Computed values

Task: estimate the HSE06 result for alpha-BeO (-0.75% uniaxial strain parallel to [0001]).
Answer: calculated lowest direct band-gap energy E_dir 9.556 eV
Measurements on unstrained BeO (P63mc) find a band gap of 10.6 eV.

Q: What does SCAN give for hexagonal ordered Mo0.5W0.5Se2 (P-6m2, No. 187)?
A: The calculated lowest direct band-gap energy E_dir is 1.336 eV.
In experiments on Mo0.5W0.5Se2 (alloy, P63/mmc), the smallest direct gap is 1.6 eV (80 K, reflectance).

Task: estimate the HISS result for orthorhombic Rb3KH4Po4 (Imm2, No. 44) (remark: doubtful).
Answer: calculated lowest direct band-gap energy E_dir 0.874 eV

Task: estimate the HSE06 result for monoclinic ordered InP0.8Sb0.2 (Cm, No. 8).
Answer: calculated lowest direct band-gap energy E_dir 0.736 eV

Task: estimate the HSE12+SOC result for rhombohedral YLi2O6I (R-3, No. 148) (external pressure of 4 GPa).
Answer: calculated lowest direct band-gap energy E_dir 5.867 eV

Task: estimate the GW (G₀W₀@r²SCAN) result for 8H-ZnS (P63mc) (+1.6% biaxial strain in the (11-20) plane).
Answer: calculated lowest direct band-gap energy E_dir 3.442 eV
As measured, unstrained ZnS (8H, P63mc) has a band gap of 3.83 eV.

Q: What does HSE06+D3(BJ) give for rhombohedral InSe (+2.4% biaxial strain in (0001), no Poisson relaxation)?
A: The calculated lowest direct band-gap energy E_dir is 0.776 eV.
As measured, unstrained InSe (rhombohedral, R3m) has a smallest direct gap of 1.35 eV.

Q: What does HISS give for monoclinic Sc3K3Se2STe3 (Cm, No. 8) (uniaxial ε_[100] = +1.6%, ε_⊥ = 0)?
A: The calculated lowest direct band-gap energy E_dir is 2.738 eV.

Q: What does HSE06 give for monoclinic HgPdTl2Cl6 (C2/m, No. 12)?
A: The calculated lowest direct band-gap energy E_dir is 2.958 eV.

Q: What does HSE06 give for rhombohedral ordered In0.375Ga0.625As (R3m, No. 160)?
A: The calculated lowest direct band-gap energy E_dir is 0.588 eV.

Q: What does HSE06+D3 give for rhombohedral CdAt2 (R-3m, No. 166) (external pressure of 1 GPa)?
A: The calculated lowest direct band-gap energy E_dir is 2.325 eV.

Task: estimate the LMBJ result for tetragonal Ga3PAs2 (I-4m2, No. 119) (+2.4% (001) biaxial strain).
Answer: calculated lowest direct band-gap energy E_dir 1.573 eV

Task: estimate the GFN1-xTB (tight binding) result for 3R-MoSe2 (+2.4% biaxial strain in (0001), no Poisson relaxation) (remark: doubtful: it relaxed to a cell whose proportions differ from the given one's by over 8%).
Answer: calculated lowest direct band-gap energy E_dir 0.995 eV
As measured, unstrained MoSe2 (P63/mmc) has a smallest direct gap of 1.55 eV (single crystal, 300 K, A exciton transition energy, exciton binding not added, piezoreflectance).

Task: estimate the r²SCAN+D3(BJ)-ATM result for LiBiTi2O6 (P4mm).
Answer: calculated lowest direct band-gap energy E_dir 3.138 eV

Q: What does HSE06 give for tetragonal ordered In0.4Al0.6P (I-4m2, No. 119) (external pressure of 1 GPa)?
A: The calculated lowest direct band-gap energy E_dir is 2.099 eV.

Task: estimate the HSE06 result for Sc2InAlN4 (P3m1) (at 12 GPa).
Answer: calculated lowest direct band-gap energy E_dir 2.304 eV

Task: estimate the HSE06 result for rhombohedral ordered In0.25Al0.75Sb (R3m, No. 160) (cell parameters taken from GaAl3Sb4).
Answer: calculated lowest direct band-gap energy E_dir 1.540 eV

Q: What does HSE06 give for monoclinic In2GaBP4 (Pm, No. 6)?
A: The calculated lowest direct band-gap energy E_dir is 1.131 eV.

Task: estimate the PBEsol result for tetragonal SnCs2ClBr5 (I4mm, No. 107) (cell parameters taken from Cs2GeClBr5).
Answer: calculated lowest direct band-gap energy E_dir 1.224 eV

Q: What does HSE06+D3(BJ) give for trigonal TePI (P3m1, No. 156) (cell parameters taken from TeAsI)?
A: The calculated lowest direct band-gap energy E_dir is 1.380 eV.

Task: estimate the TASK result for tetragonal Al2CaS4 (I422, No. 97).
Answer: calculated lowest direct band-gap energy E_dir 5.101 eV
Measurements on Al2CaS4 (Fddd) find a band gap of 4.63 eV (single crystal, 300 K, optical energy gap).

Q: What does HSE06 give for orthorhombic Pb3O4 (Pbam, No. 55) (-0.75% (100) biaxial strain)?
A: The calculated lowest direct band-gap energy E_dir is 2.608 eV.

Task: estimate the evGW0@PBEsol result for Sc2InN3 (P-3m1) (at 8 GPa).
Answer: calculated lowest direct band-gap energy E_dir 3.470 eV

Q: What does HSE06 give for SiSn (P63mc)?
A: The calculated lowest direct band-gap energy E_dir is 0.965 eV.